Simulation summary

Al4PtRh3 (space group P4/mmm) was studied in r2SCAN+SOC, where its theoretical energy gap equals 0.00 eV. ordered Sc0.25Ga0.75N (space group P-43m) was studied in LDA, where its theoretical energy gap equals 2.55 eV. Within LDA, the (10-11) surface of Pt3Te2 (space group R32) (14.1 Å film) is found to have a theoretical energy gap of 0.00 eV. Within HSE12, the (10-10) surface of Ca3Pd2Ga3Ge (space group P-62m) (18.8 Å film) is found to have a theoretical energy gap of 0.00 eV. The (110) facet of WV3 (space group Fm-3m) (4.3 Å thin film) was studied in HISS, where its theoretical energy gap equals 0.00 eV. Within PBEsol, the (11-20) facet of PtIrMg4Si2 (space group P-6m2) (10.5 Å thin film) is found to have a theoretical energy gap of 0.00 eV. Within HISS, the (11-20) facet of PdSrSb (space group P63/mmc) (11.2 Å thin film) is found to have a theoretical energy gap of 0.00 eV. The (110) facet of CaSr2BN3 (space group P4/mmm) (13.0 Å thin film) was studied in HISS, where its theoretical energy gap equals 1.86 eV. Within r²SCAN, chalcopyrite ZnSiAs2 (space group I-42d) is found to have a theoretical energy gap of 1.43 eV. In the lab, ZnSiAs2 (I-42d) shows a band gap of 1.74 eV (chalcopyrite, 298 K, pseudodirect). TaGe2 (space group Fmmm) was studied in SCAN+rVV10, where its theoretical energy gap equals 0.00 eV. Experimentally, TaGe2 (C40, P6222) has a band gap of 0 eV (a metal, no gap). Within HSE06, CuCo3 (space group Pmmn) (remark: doubtful: the cell isn't fully relaxed) is found to have a theoretical energy gap of 0.00 eV. Within PBEsol, the (100) surface of Co3Pt3Ni2 (space group Immm) (9.1 Å film) is found to have a theoretical energy gap of 0.00 eV. Within r2SCAN+rVV10, ordered PbSe0.5Te0.5 (space group P4/nmm) is found to have a theoretical energy gap of 0.66 eV. Experiment gives PbSe0.5Te0.5 (alloy, Fm-3m) a band gap of 0.3 eV (300 K, optical gap). Rh8RuOs (space group P2/m) was studied in r²SCAN, where its theoretical energy gap equals 0.00 eV. The (001) facet of CuPd8Ge2 (space group Immm) (5.7 Å thin film) was studied in SOGGA, where its theoretical energy gap equals 0.00 eV. Cu3FeZr4 (space group P4/mmm) was studied in HSE03, where its theoretical energy gap equals 0.00 eV.